First-principles data

PET-MAD-S 1.6 (machine-learned potential) predicts that Ge₅Si₂Sn₇ (Cm, no. 8) has an elastic-constant Debye temperature T_D of 251.4 K.

GGA-PBEsol predicts that H₂LuO₂S₂Y (Pm, no. 6) has a strong-absorption onset (α = 10 μm⁻¹) of 3.530 eV, a reflectance at 589 nm of 18.74 %, an index of refraction at 589 nm of 2.527, an extinction coefficient at 589 nm of 0.000, an index of refraction at 193 nm of 2.164 and an extinction coefficient at 193 nm of 1.448.

HSE gives MoO₁₂W₃ (I4mm, no. 107) (biaxial ε_∥ = -2%, (110) plane) a computed band gap E_g of 1.46 eV.

BEEF-vdW predicts that Np (Im3̄m, no. 229) has a cell volume per atom of 17.9 Å^3/atom. Experiment gives Np (Pnma) a volume of 19.22 Å³/atom (diffraction).

GGA-PBEsol gives Hf4FeZn3 (P4/mmm) (spins ferromagnetic) a polycrystalline shear wave velocity of 2.057 km/s and an elastic-constant Debye temperature T_D of 268.5 K.

GFN1-xTB (tight binding) predicts that PtSSe (R3m, no. 160) (ordered R3m structure with 50% unlike-atom pairs) (remark: doubtful: it includes the strain energy of another functional's geometry) has a configurational energy relative to the ordered R3̄m structure containing 25% unlike pairs of -15.09 meV/atom.

r²SCAN+D3(BJ) gives C₂N₂O₆S₂ (C2/c, no. 15) a frequency of the lowest Γ-point optical mode (negative values denote imaginary frequencies) of 47.41 cm-1.

GGA-PBEsol gives alpha-ThSi2-type LaSi₂ (remark: without LO-TO splitting) a top zone-centre optical mode of 414 cm-1.

r²SCAN+D3(BJ) gives HfSbTe4 (P2/m) a ρ_calc of 6.981 g/cm³ and an average nearest-neighbor distance ⟨d_NN⟩ of 2.898 Å.

r²SCAN gives Al₂PSb (I4̄2d, no. 122) (under 2 GPa) a cell volume per atom of 25.1 Å^3/atom.

HSE predicts that As₇Ga₅In₃Sb (Pm, no. 6) (same cell size and shape as In₃Ga₅P₇Sb) has a computed band gap E_g of 0.35 eV.

GGA-PBEsol predicts that PbPd₂ (P6₃/mmc, no. 194) has a cell volume per atom of 17.5 Å^3/atom.

LAK predicts that Al₅Ni₄Ta (P4/mmm, no. 123) (biaxial ε_∥ = +1%, (001) plane) has a near-Fermi-level density of states (DOS, window half-width ≈ 0.2 eV) of 0.401 states/eV per atom.

PET-OMat-S (machine-learned potential) predicts that Ag₂GaInY₄ (R3̄m, no. 166) has an E_form of -0.47 eV/atom.

HSE12s predicts that CaHfN₂ (I4₁/amd, no. 141) (same cell size and shape as CaTiN₂) has a computed E_g^dir of 0.732 eV.

GGA-PBEsol predicts that CaAs2O4 (I4/mmm) has a frequency of the lowest Γ-point optical mode (negative values denote imaginary frequencies) of -330.2 cm-1.

GGA-PBEsol predicts that Ag₂BiIn₄SbSe₄ (C222, no. 21) (same cell size and shape as Ag₂In₄BiSbTe₄) has a computed band gap E_g of 0.00 eV.

r²SCAN gives CoIrNb₂Pt₈ (P4̄m2, no. 115) a cell volume per atom of 16.3 Å^3/atom.

MS-B86bl predicts that Al₃CuNi₄ (P4/mmm, no. 123) (remark: doubtful: it includes the strain energy of another functional's geometry) has an E_form of -0.54 eV/atom.

HSE predicts that Nb2InSn3 (Fdd2) has a near-Fermi-level density of states (DOS, window half-width ≈ 0.4 eV) of 0.365 states/eV per atom.

r²SCAN gives V2Ta3Nb2C7 (R3m) (+1.6% uniaxial strain along [0001]) a cell volume per atom of 10.7 Å^3/atom.

HSE predicts that Cu₃In₈Ir (Pm3̄m, no. 221) (under 3 GPa) has a computed band gap E_g of 0.00 eV.

GGA-PBEsol gives As₂Ca₃Cr₂O₅Sc₂ (I4/mmm, no. 139) a net magnetic moment μ of 0.00 μB/atom.

HSE predicts that CoGe₂ (C2/m, no. 12) (remark: doubtful: it includes the strain energy of another functional's geometry) has an E_form of 0.10 eV/atom.

TM gives Li₃Sn (Fm3̄m, no. 225) a cell volume per atom of 16.8 Å^3/atom.

HSE predicts that Cu₂O₃Sr (Pmmn, no. 59) has a near-Fermi-level density of states (DOS, window half-width ≈ 0.4 eV) of 0.202 states/eV per atom.

PBEsol+SOC gives CuMoP₂Se₆ (C2, no. 5) a highest spin magnetic moment among all atomic sites of 2.126 μB and a magnitude of the largest atomic orbital magnetic moment of 0.017 μB.

GGA-PBEsol gives BrCl₃Cs₂Ge (I4mm, no. 107) a cell volume per atom of 33.9 Å^3/atom.

PET-OMAD-S (machine-learned potential) gives orthorhombic Cl₂Pb (strained +2.25% in shear between [010] and [100]) a total energy per atom referenced to zero strain of 0.837 meV/atom and a shear stress τ of 0.465 GPa.

HSE gives As₂U (Pnma, no. 62) (biaxial ε_∥ = +1.2%, (100) plane) a computed band gap E_g of 0.00 eV. In the lab, unstrained As2U (P4/nmm) shows a band gap of 0 eV (a metal, no gap).

SevenNet-l3i5 (machine-learned potential) predicts that Al₆BP₈Sc (P3m1, no. 156) has an E_form of -0.52 eV/atom.

r²SCAN gives Cu₃IrPt₂ (Pmmm, no. 47) a computed band gap E_g of 0.00 eV.